At the r2SCAN meta-GGA level, PaPt₂Al [P6₃/mmc] shows a states at the Fermi level per eV per atom of its element (Pa 6d) of 0.47, a states at the Fermi level per eV per atom of its element (Pa 5f) of 1.43, a states at the Fermi level per eV per atom of its element (Pt 5d) of 0.12 and a states at the Fermi level per eV per atom of its element (Al 3p) of 0.31.
At the r²SCAN+U+rVV10 level, Tl₃AgMn₂Cl₈ [P-3m1] shows a sizes of spin moments (with spin-orbit coupling, Mn) of 4.26 μB.
At the r2SCAN meta-GGA level, Sr₇Ge₃ [P6₃mc] shows an electrons outside the atoms per formula unit of 0.63.
At the r²SCAN+rVV10 level, GeNb₃Te₆ [Pnma] shows an elastic constant (C44) of 11.3 GPa, an elastic constant (C55) of 49.5 GPa and an elastic constant (C66) of 11.3 GPa.
At the r²SCAN+rVV10 shifted to the HSE06 gap level, KSrInCl6 [P-31c] shows a refractive index at long wavelengths of 1.66, an electronic permittivity of 2.74, a refractive index at 589 nm of 1.68, a birefringence at long wavelengths of 0.017, a birefringence at 589 nm of 0.018 and a Abbe number of 41.
At the r2SCAN meta-GGA level, Mn₄Co₃Ni [P4/mmm] shows a resistivity times mean free path along worst axis of 14.5 ×10⁻¹⁶ Ω m² and a spin polarisation of current of 85 %.
According to r²SCAN+rVV10, Cs₂ReI₄Cl₂ [C2/m] has a hole mass (normal to the ab plane) of 0.64 m_e, a hole mass (along b) of 0.67 m_e and a hole mass (along a) of 10 m_e.
According to r²SCAN+rVV10, BaTbAgTe₃ [Cmcm] has a mean Bader basin volume (Ag) of 22.1 Å³, a mean Bader basin volume (Ba) of 28.3 Å³, a mean Bader basin volume (Tb) of 18.2 Å³ and a mean Bader basin volume (Te) of 41.3 Å³.
At the r2SCAN meta-GGA level, MgZrCoRh [P4mm] shows a mean Bader charge (Mg) of 1.56 e, a mean Bader charge (Zr) of 1.48 e, a mean Bader charge (Co) of -1.36 e and a mean Bader charge (Rh) of -1.69 e.
At the r²SCAN+U level, Cr₃O₄ (chromium(II,III) oxide) [I4₁/amd] shows an elastic constant (C11) of 343 GPa, an elastic constant (C12) of 175 GPa, an elastic constant (C13) of 123 GPa, an elastic constant (C33) of 164 GPa, an elastic constant (C44) of 73.6 GPa and an elastic constant (C66) of 84.0 GPa.
According to r2SCAN meta-GGA, Sr₂Pd₃Al₄Ge [P-4m2] has an energy of formation of -0.7 eV/atom.
At the r²SCAN+rVV10 level, NiTiTe2 [Pmna] shows an electrons per atom (filled shells, Te 5p) of 4.4 and a band centre from the Fermi level (filled shells, Te 5p) of -3.38 eV.
At the r²SCAN+rVV10 level, Hg₃ZrSe₂Br₆ [P2₁/c] shows a volume of 30 Å³/atom. Experimentally, it has a volume of 29.88 Å³/atom (diffraction).
At the r2SCAN meta-GGA level, Au₂HfAl [P6₃/mmc] shows a colour CIELAB (L*) of 75, a colour CIELAB (a*) of -1, a colour CIELAB (b*) of 4 and a colour CIELAB (C*) of 4.
According to r²SCAN+rVV10, Rb3Ca2Br2Cl5 [I4/mmm] has an electron mass (in the ab plane) of 0.41 m_e and an electron mass (along c) of 0.45 m_e.
According to r2SCAN meta-GGA, Li₂ZrSe₃ [C2/m] has a gap slope with pressure of -61.6 meV/GPa, a calculated gap slope with log volume of 2.60 eV, a calculated least direct gap slope with log volume of 2.56 eV and a hydrostatic bulk modulus of 42.1 GPa.